Simulation summary

Task: estimate the HISS result for HfTi2N2 (space group Immm, orthorhombic) (at 7.5 GPa).
Answer: lowest optical phonon at the zone centre (negative if imaginary) 162.0 cm⁻¹

Task: estimate the DFT-HSE06 result for 4H-carborundum (space group P6_3mc, hexagonal) (remark: without LO-TO splitting).
Answer: top optical phonon 943 cm-1
In the lab, SiC (3-layer polytype, F-43m) shows a highest zone-centre phonon of 795 cm⁻¹ (Raman).